First-principles data

- Rb2In2H3 [C2/m, No. 12]: r2SCAN meta-GGA theoretical band gap 0.66 eV
- LiSi2B [I-42d, No. 122]: DFT (PBE) theoretical band gap 0.00 eV
- Ca2As [I4/mmm, No. 139]: r2SCAN meta-GGA theoretical band gap 0.00 eV
- RbRuO3 [Fd-3m, No. 227]: r2SCAN meta-GGA theoretical band gap 0.63 eV
- SrRh2 [P63/mmc]: r2SCAN meta-GGA theoretical band gap 0.00 eV; vs experiment: SrRh2 (Fd-3m): band gap 0 eV (a metal, no gap)
- Li2Mg3CuAs3 [P3m1, No. 156]: HSE06 hybrid DFT theoretical band gap 1.58 eV
- NaAgS [Fddd]: r2SCAN meta-GGA theoretical band gap 2.39 eV
- NaBiO2 [Cc]: HSE06 hybrid DFT theoretical band gap 2.25 eV
- Pd3P2S8 [P-3m1]: DD-r2SCANH with spin-orbit coupling theoretical band gap 2.73 eV; vs experiment: band gap 2.0 eV (trigonal layered kagome, single crystal, optical transmittance)
- potassium hexafluorovanadate(V) [R-3, No. 148]: r2SCAN+rVV10 theoretical band gap 3.57 eV
- CsPt2Te3 [R-3m]: HSE06 hybrid DFT theoretical band gap 1.11 eV
- CsPt2O3 [R-3m, No. 166]: DD-r2SCANH with spin-orbit coupling theoretical band gap 2.22 eV
- cubic Ag2O [Pn-3m]: HSE06 hybrid DFT theoretical band gap 1.11 eV; vs experiment: band gap 1.4 eV (direct, approximate)
- Zr2VGa3 [P63/mmc]: r2SCAN meta-GGA theoretical band gap 0.00 eV
- Gd4BiO4Br [P4_2/mmc, No. 131]: r2SCAN+rVV10 theoretical band gap 0.00 eV
- Tl2LuCl5 [P2_1/m, No. 11]: HSE06 hybrid DFT theoretical band gap 4.46 eV
- lead bromide iodide [Pnma, No. 62]: HSE06 hybrid DFT theoretical band gap 3.50 eV
- KYSiSe4 [P2_1, No. 4]: r2SCAN+rVV10 theoretical band gap 2.60 eV
- rubidium tetrathiotungstate [Ama2, No. 40]: HSE06 hybrid DFT theoretical band gap 2.95 eV
- LiBeCl3 [C2/m, No. 12]: r2SCAN0 theoretical band gap 8.59 eV
- Tl2Mg3Se4 [Ibam, No. 72]: HSE06 hybrid DFT theoretical band gap 2.67 eV
- CuBe2AlSe4 [Pc, No. 7]: DD-RSH-CAM with spin-orbit coupling theoretical band gap 3.71 eV
- TaWC2 [R-3m, No. 166]: r2SCAN+rVV10 theoretical band gap 0.00 eV
- 2H-aluminum phosphide: HSE06 hybrid DFT theoretical band gap 2.66 eV; vs experiment: AlP (F-43m): band gap 2.5 eV (0 K)
- K2MgSiS4 [C2, No. 5]: HSEsol theoretical band gap 4.00 eV
- K2IrTlH6 [Fm-3m, No. 225]: HSE06 hybrid DFT theoretical band gap 2.57 eV
- CoPtS2Br2 [R-3m, No. 166]: r2SCAN+rVV10 theoretical band gap 1.20 eV
- Nb2N3 [Pnma, No. 62]: r2SCAN meta-GGA theoretical band gap 0.00 eV
- CsDyZnSe3 [Cmcm, No. 63]: HSE06 hybrid DFT (remark: 4f levels left out) theoretical band gap 3.04 eV
- RbZnP3O9 [R3]: DD-r2SCANH with spin-orbit coupling theoretical band gap 9.64 eV
- Li4Co3O2(PO4)2 [C2, No. 5]: r2SCAN+U theoretical band gap 2.07 eV
- NaPt4Be2As2 [P4/mmm, No. 123]: r2SCAN+rVV10 theoretical band gap 0.00 eV